First-principles data

## monoclinic Sr₂O₅I (No. 5), (100) surface, 9.1 Å thick layer
DFT-r2SCAN results
density of electronic states g(E) within roughly 0.2 eV on either side of the Fermi level: 0.562 states/eV per atom

## rhombohedral V₆Au (No. 148), (101̄0) surface, 6.4 Å thick layer
DFT-HSE06 results
workfunction: 4.32 eV

## TaWMo5 (I4mm)
DFT-HSE06 results
density of electronic states g(E) within roughly 0.4 eV on either side of the Fermi level: 0.346 states/eV per atom

## Fe6Ge2P (P-62m)
DFT-HSE06 results
density of electronic states g(E) within roughly 0.2 eV on either side of the Fermi level: 0.264 states/eV per atom
spin polarization near E_F: 0.47 %
largest single-site spin moment (m_max): 2.988 μ_B

## γ-Sr₂GeSe₄
vdW-DF2 results
calculated widest gap in the density of states around E_F: 1.926 eV
calculated energy of the lowest unoccupied state relative to the highest occupied state: 1.926 eV
lab value: band gap 2.0 eV (optical)

## monoclinic Eu₂ZnCu₃Ga₄ (No. 8)
DFT-PBEsol results
formation energy per atom: -0.40 eV atom⁻¹

## rhombohedral V₂WMo₂ (No. 166), (101̄1) surface, 10.8 Å thick layer
SCAN+rVV10 results
workfunction: 3.70 eV

## tetragonal KTaN₂ (No. 122), (110) surface, 8.2 Å thick layer
DFT-r2SCAN results
surface energy γ: 1.82 J m-2

## cubic NaMoTl₂F₆ (No. 225)
DFT-r2SCAN results
lattice parameter along the a axis: 8.601 Å
lab value: a = 8.64 Å (powder, X-ray diffraction)

## monoclinic CoCu₂Al₈ (No. 12)
SevenNet-l3i5 (machine-learned potential) results
remark: without LO-TO splitting
maximum zone-center phonon frequency (no LO-TO splitting): 402 1/cm

## orthorhombic Rb₂RhCo₂S₄ (No. 69), (110) surface, 7.4 Å thick layer
r²SCAN+rVV10 results
remark: doubtful: it includes the strain energy of another functional's geometry
surface energy γ: 0.97 J m-2

## trigonal ordered KHgAs₀.₅Sb₀.₅ (No. 156)
DFT-r2SCAN results
atomic volume: 32.3 Å³ per atom